Within PET-MAD (a learned potential that was trained on r2SCAN), at its own relaxed structure and not DFT's, ZrPd (space group Cmcm) is found to have an energy of formation of -0.69 eV per atom. In the lab, ZrPd (Cm) shows a formation enthalpy of -122.6 kJ/mol (high-temperature mixing calorimetry at 1400 K).
Within PBE+D3, MnP-type IrSi (space group Pnma, #62) is found to have an energy of formation of -0.74 eV per atom. Experimentally, IrSi (Pnma) has a formation enthalpy of -128.8 kJ/mol (powder, high-temperature direct synthesis calorimetry).
MnNaF$_{3}$ (space group Pnma, #62) was studied in BEEF-vdW, where its energy of formation equals -2.74 eV per atom.
ferroelectric NbLiO$_{3}$ was studied in r²SCAN, where its energy of formation equals -2.81 eV per atom. In the lab, it shows a formation enthalpy of -1342 kJ/mol (rhombohedral, powder, 298 K, oxide melt solution calorimetry with thermochemical cycle).
Cs2SnI6 (space group Fm-3m) was studied in rVV10, where its energy of formation equals -0.93 eV per atom.
mixed-valence perovskite AuCsCl$_{3}$ was studied in rev-vdW-DF2, where its energy of formation equals -1.21 eV per atom.
EuOs4Sb12 (space group Im-3) was studied in r2SCAN, corrected for spin-orbit coupling, where its energy of formation equals -0.20 eV per atom.
Within HSEsol, Fe4O5 (space group Cmcm) is found to have an energy of formation of -1.64 eV per atom.
Within r2SCAN0, dimorphite (As$_{4}$S$_{3}$) is found to have an energy of formation of -0.14 eV per atom.
gamma-AlLiO$_{2}$ was studied in PBE, where its energy of formation equals -2.72 eV per atom. Experimentally, it has a formation enthalpy of -1188.7 kJ/mol, or -3.0799 eV/atom (γ, 298.15 K, solution calorimetry).
Within revTPSS, orthorhombic HfPbO$_{3}$ (space group Pbam, #55) is found to have an energy of formation of -2.55 eV per atom.
filled skutterudite Ru$_{4}$PrP$_{12}$ was studied in B3LYP, where its energy of formation equals -0.68 eV per atom.
Within LAK, TmPO$_{4}$ (space group I4$_{1}$/amd, #141) is found to have an energy of formation of -3.33 eV per atom. In the lab, TmPO4 (I41/amd) shows a formation enthalpy of -1965 kJ/mol, or -3.394 eV/atom (powder, 298.15 K, oxide-melt solution calorimetry).
Within PBE0, CdSb (space group Pbca, #61) is found to have an energy of formation of -0.12 eV per atom. Experiment gives it a formation enthalpy of -14.4 kJ/mol, or -0.0746 eV/atom (298 K).
Within RPBE, argyrodite (Ag$_{8}$GeS$_{6}$) (remark: it relaxed far from the starting structure) is found to have an energy of formation of -0.12 eV per atom. Experimentally, it has a formation enthalpy of -288 kJ/mol (at 298 K, by electromotive force measurements).
ScCl$_{3}$ (space group R-3, #148) was studied in revPBE (remark: it relaxed far from the starting structure), where its energy of formation equals -2.10 eV per atom. In experiments on it, the formation enthalpy is -221 kcal/mol (298 K, critical evaluation of experiments).
MoF$_{5}$ (space group C2/m, #12) was studied in PBE (remark: it relaxed far from the starting structure), where its energy of formation equals -2.49 eV per atom. In the lab, it shows a formation enthalpy of -1385 kJ/mol, or -2.392 eV/atom.
Within SCAN, VCeO$_{4}$ (space group I4$_{1}$/amd, #141) is found to have an energy of formation of -3.27 eV per atom.
Within B3LYP, AlB2-type MnB$_{2}$ is found to have an energy of formation of -0.18 eV per atom. In the lab, it shows a formation enthalpy of -94.14 kJ/mol (298 K).
Sm4GaSbS9 (space group Aea2) was studied in PBEsol, where its energy of formation equals -1.60 eV per atom.
Within rVV10, Ga$_{3}$Co (space group P4$_{2}$/mnm, #136) is found to have an energy of formation of -0.20 eV per atom. As measured, Ga3Co (P42/mnm) has a formation enthalpy of -117.6 kJ/mol (powder, 298 K, direct synthesis calorimetry).
GaV4S8 (space group F-43m) was studied in r²SCAN, where its energy of formation equals -1.14 eV per atom.
Within AM05, ThSi2-type BaGe$_{2}$ is found to have an energy of formation of -0.53 eV per atom.
C40 TaSi$_{2}$ was studied in r2SCAN0, where its energy of formation equals -0.55 eV per atom. Experimentally, TaSi2 (P6422) has a formation enthalpy of -27.7 kcal/mol (C40, 298 K).
NbS$_{2}$Cl$_{2}$ (space group C2/m, #12) was studied in r²SCAN, where its energy of formation equals -1.24 eV per atom.
Within HSE06, ZnBa$_{2}$Si$_{2}$O$_{7}$ (space group C2/c, #15) is found to have an energy of formation of -2.87 eV per atom.
B2 AuCs was studied in r2SCAN+D3, where its energy of formation equals -0.32 eV per atom.
Within HSE06, GaDy$_{4}$SbS$_{9}$ (space group Aea2, #41) is found to have an energy of formation of -1.73 eV per atom.
Within vdW-DF2, CsOH (space group Cmc2$_{1}$, #36) is found to have an energy of formation of -1.43 eV per atom. As measured, CsOH (Cmcm) has a formation enthalpy of -417.2 kJ/mol (298 K).
Within HSE06, corrected for spin-orbit coupling, stibiocolumbite (NbSbO$_{4}$) is found to have an energy of formation of -2.15 eV per atom.
Within PET-OMat (a learned potential that was trained on PBE), at its own relaxed structure and not DFT's, β-SeCl$_{4}$ is found to have an energy of formation of -0.35 eV per atom. In experiments on it, the formation enthalpy is -0.38 eV/atom (298 K).
Within LDA, Cs2TlAgBr6 (space group Fm-3m) is found to have an energy of formation of -1.04 eV per atom.